crystal  space group  case  theory  remark  result  measured
HgSc₂Zr  P4/mmm, tetragonal  -  DFT-r2SCAN  -  mass density 6.985 g/cm^3; mean distance to the closest neighbouring atom 3.085 Å; lattice parameter along the a axis 3.315 Å; c-axis length 8.256 Å; avg. NN distance at the Hg site (12 neighbors) 3.136 Å  -
Li8WSe3O16  P2  -  DFT-HSE06  -  mass density 4.371 g/cm^3; mean distance to the closest neighbouring atom 1.819 Å; lattice parameter along the a axis 5.888 Å; length of lattice vector b 5.890 Å; c-axis length 8.023 Å; β angle of the conventional unit cell 90.64 degrees  -
CoRu₂Au  P4/mmm, tetragonal  -  DFT-PBEsol  -  ΔHf 0.33 eV per atom  -
Cu₂InBSe₄  Aem2, orthorhombic  -  DFT-HSE06  -  median energy of optical excitations 4.862 eV  -
Li₂MgSiS₄  I4̄, tetragonal  ε_biax = -1% in the (001) plane  DFT-HSE06  -  volume 20.1 A^3/atom  -
RuPd₃Ir₂Si₃  Cm, monoclinic  -  DFT-HSE06  doubtful: it includes the strain energy of another functional's geometry  ΔE relative to the Amm2 configuration 0.305 meV/atom  -
LiAgAlInS4  I-4  -  DFT-HSE06  -  volume 22.1 A^3/atom  -
InSbS₂  P4/mmm, tetragonal  -  MACE-MPA-0 (machine-learned potential)  -  VRH shear modulus G 11.93 GPa; isotropic Young's modulus in the Voigt–Reuss–Hill (VRH) scheme 33.44 GPa; c11 73.43 GPa; c12 68.28 GPa; c13 27.69 GPa; c33 115.6 GPa  -
HfTi2Zn2Al2  C2/m  +0.75% biaxial strain in the (001) plane  PET-MAD-S 1.6 (machine-learned potential)  -  strain energy per atom 1.106 meV/atom; mean in-plane stress σ∥ (positive = tensile) 1.466 GPa  -
C8H6S2  P21/c  +1.5% uniaxial strain along [001]  r2SCAN+D3(BJ)  doubtful  effective mass of electrons 2.84 m0  -
sulfur  P2₁/c, monoclinic  P = 4 GPa  GLLB-SC  -  harmonic mean of the directional hole effective masses 1.153 m0  -
MgLa₃N  Pmmm, orthorhombic  -  SevenNet-0 (machine-learned potential)  without LO-TO splitting  highest Γ-point phonon frequency 224 cm-1  -
vanadyl molybdate  P4/n, tetragonal  -  PBEsol+DMFT  -  largest screened d-shell local moment in the paramagnetic phase 0.943 μ_B; largest instantaneous d-electron local moment 1.611 μ_B  -
Ga₃B₂Sb₅  I4̄m2, tetragonal  cell parameters taken from Al₃B₂Sb₅  DFT-HSE06  -  theoretical Eg (direct) 0.587 eV  -
Cu7Si2  P-3m1  -  DFT-PBEsol  -  volume 11.6 A^3/atom  -
LuScNi₂Ga₄  Amm2, orthorhombic  -  MACE-MPA-0 (machine-learned potential)  -  volume 16.1 A^3/atom  -
Sr₂SnSb₂  Immm, orthorhombic  cell parameters taken from Sr₂SnBi₂  BLYP  -  density of states within about 0.2 eV of the Fermi energy 0.409 states/eV per atom  -
gamma-MgH2  Pbcn  -1.6% uniaxial strain along [010]  DFT (LDA)  -  theoretical E_gap 3.21 eV  -
TiFe₂In  P4/mmm, tetragonal  -  BEEF-vdW  -  density of states within about 0.2 eV of the Fermi energy 0.834 states/eV per atom; ⟨vF⟩ 1.887 10⁵ m/s; spin polarisation near the Fermi level -67.65 %; largest on-site spin moment 0.889 μ_B; magnetocrystalline anisotropy K per atom (K > 0 for an easy axis) -0.024 meV/atom; magnetocrystalline anisotropy constant K (K > 0 for an easy axis) -0.280 MJ/m³  -
Ta₅Cr₄Ni  P4/mmm, tetragonal  -  BLYP  -  density of states within about 0.2 eV of the Fermi energy 1.001 states/eV per atom  -
Fe3Pt2Pd3  P-4m2  +1.5% biaxial strain in the (001) plane  EAM (force field)  -  strain energy per atom 2.588 meV/atom; mean in-plane stress σ∥ (positive = tensile) 1.980 GPa  -
SrSbS4  P-1  +3% biaxial strain in the (001) plane  DFT-r2SCAN  -  strain energy per atom 3.510 meV/atom; mean in-plane stress σ∥ (positive = tensile) 0.534 GPa  -
GdHgGa  P63/mmc  -  vdW-DF2  -  density of states within about 0.2 eV of the Fermi energy 0.790 states/eV per atom; spin polarisation near the Fermi level -36.70 %; largest on-site spin moment 6.840 μ_B  -
Ca₃Cu₂O₅  Immm, orthorhombic  -  DFT-PBEsol  -  density of states within about 0.2 eV of the Fermi energy 0.230 states/eV per atom  -
BaSr₄O₅  C2/m, monoclinic  -  PBEsol+D3  -  theoretical E_gap 2.87 eV  -
hexagonal diamond Si  P63/mmc  -  CHGNet 0.3.0 (machine-learned potential)  -  volume 20.3 A^3/atom  Si (Fd-3m): volume 20.02 Å³/atom (300 K, diffraction)
ThZrTiO₆  Cm, monoclinic  under uniaxial strain of +0.8% in the [100] direction  DFT-HSE06  -  longest Th bond length in the first coordination shell 2.363 Å; average lateral strain -0.283 %  -
Na3LaCl6  R3  -  DFT-HSE06  doubtful  harmonic mean of the directional hole effective masses 4.761 m0  -
YCoGa₅  P4/mmm, tetragonal  ε_biax = +0.75% in the (001) plane  DFT-PBEsol  -  density of states within about 0.2 eV of the Fermi energy 0.275 states/eV per atom; strain energy per atom 0.978 meV/atom; mean in-plane stress σ∥ (positive = tensile) 1.463 GPa  -
Pb₂VMo₂Se₁₀  P3̄m1, trigonal  -  r2SCAN+rVV10  -  density of states within about 0.4 eV of the Fermi energy 0.691 states/eV per atom; spin polarisation near the Fermi level 17.19 %; largest on-site spin moment 1.534 μ_B  -
Ca2SrUO6  R-3  -  DFT-PBEsol  without LO-TO splitting  highest Γ-point phonon frequency 708 cm-1  -
ScAg₅As  P4/mmm, tetragonal  ε_biax = +1% in the (001) plane  r2SCAN+SOC  -  theoretical E_gap 0.00 eV  -